Computed values

We ran HSE06@PBE on a monoclinic zirconium dioxide(010) slab (slab thickness = 5.2 Å) and found that its computed minimum direct band gap is 3.698 eV. In experiments on bulk ZrO2 (monoclinic, P21/c), the smallest direct gap is 5.3 eV (electron energy loss spectroscopy). When the (11-20) surface of manganese antimonide (MnSb) in P6_3/mmc, No. 194 (slab thickness = 6.0 Å) is calculated with GGA-PBEsol, the avg. NN distance r_NN is 2.658 Å, the extent of the slab's atomic coordinates along the surface normal is 4.099 Å and the shortest interatomic contact is 2.628 Å. We ran HSE06@PBE on an ordered Ge0.5Si0.5O2(100) slab in Cmmm, No. 65 (slab thickness = 6.1 Å) and found that its ionization energy is 9.58 eV. When sodium bismuth sulfide (NaBiS2) in R-3m, No. 166 is calculated with HSE06@PBE, the computed minimum direct band gap is 2.249 eV. In experiments on NaBiS2 (alloy, Fm-3m), the band gap is 1.4 eV (nanostructure, optical absorption). We ran GGA-PBE on rutile VO2 in P42/mnm and found that its a is 4.588 Å, its cell length c is 2.843 Å, its calculated density is 4.603 g/cm3, its avg. NN distance r_NN is 1.925 Å and its average distance from V to its 6 nearest neighbors is 1.932 Å. When it is measured, a = 4.53, c = 2.869 Å (VO2 (R), rutile, polycrystal) and the density is 4.65 g/cm³ (tetragonal, theoretical density). We ran GGA-PBE on ordered Ta0.5Nb0.5N in P-6m2, No. 187 and found that its elastic stiffness constant C13 is 168.4 GPa, its elastic stiffness constant C33 is 626.4 GPa and its elastic stiffness constant C44 is 200.2 GPa. We ran PET-OMat-S (machine-learned potential) on N substituting for C in rock-salt SiC in Fm-3m (1 in 27) and found that its substitution energy is -1.99 eV. We ran LDA on IrNi2Pt4RuSi8 in Cm, No. 8 and found that its electronic DOS in a window of about ±0.4 eV centered on the Fermi energy is 0.269 states/eV per atom. We ran r2SCAN+rVV10 on a neutral vacant N site (next to 1 Al and 3 Sc) in Al2N3Sc in P6_3mc, No. 186 (48 atoms per supercell, pure elements as reference) (remark: doubtful: it includes the strain energy of another functional's geometry) and found that its E_f is 4.67 eV. When Ge4Si2Ta3 in C2, No. 5 is calculated with GGA-PBEsol, the computed band gap E_g is 0.00 eV. We ran GGA-PBEsol on Li substituting for Zn in K4ZnAsP in R3m (1 in 4) and found that its computed widest DOS gap near the Fermi level E_F is 0.776 eV and its computed HOMO-LUMO gap is 0.000 eV. When a hcp cadmium metal(10-10) slab in P6_3/mmc, No. 194 (slab thickness = 10.2 Å) is calculated with GGA-PBEsol (remark: doubtful), the surface formation energy is 0.55 J/m2. When Cd (phase not stated) is measured, the mean surface energy is 0.67 J/m² (573 K). We ran GGA-PBE on C3GeSi4 in P-43m, No. 215 and found that its average volume per atom is 12.9 Å3/atom. When an ordered Hf0.5Zr0.5N(001) slab in I4_1/amd, No. 141 (slab thickness = 4.5 Å) is calculated with vdW-DF-cx, the work function Φ is 2.10 eV. When neutral interstitial Ga in Cu2GaO4Sc in P-3m1, No. 164 (32 atoms per supercell, pure elements as reference) is calculated with r²SCAN, the E_f is 2.64 eV. We ran PET-MAD-S 1.6 (machine-learned potential) on ordered W0.5Mo0.5N in P6_3/mmc, No. 194 and found that its formation energy from the elements is -0.36 eV per atom. We ran GGA-PBEsol on the (001) surface of orthorhombic PtSi in Pnma (8.9 Å film) and found that its work function Φ is 4.84 eV. When PtSi (Pnma) is measured, the work function is 4.97 eV. We ran GGA-PBEsol on the (0001) surface of TaGeSi in P3212 (8.9 Å film) and found that its electronic DOS in a window of about ±0.2 eV centered on the Fermi energy is 0.703 states/eV per atom. When Br3Cl3CsPtRb in R3m, No. 160 is calculated with GGA-PBE, the average electron effective mass is 0.79 m_0. When the (110) surface of ZrTiN2 in P4/mmm (4.4 Å film) is calculated with GGA-PBEsol, the avg. NN distance r_NN is 2.102 Å, the extent of the slab's atomic coordinates along the surface normal is 2.237 Å and the shortest interatomic contact is 2.052 Å. We ran GGA-PBEsol on a N3VZr2(10-10) slab in P-3m1, No. 164 (slab thickness = 5.4 Å) (remark: doubtful) and found that its ionization energy is 3.30 eV. When InGaSb2 in Pmn21 is calculated with MS2 (remark: doubtful: it includes the strain energy of another functional's geometry), the formation energy from the elements is -0.09 eV per atom. We ran r2SCAN+rVV10 on a sheet of γ-GaSe in R3m (1 layer) and found that its ionization energy is 6.15 eV. Measurements on GaSe (phase not stated) find an ionisation energy of 5.4 eV. We ran GGA-PBEsol on the (11-20) surface of Ga3PAs2 in P3m1 (5.9 Å film) and found that its EA is 4.94 eV.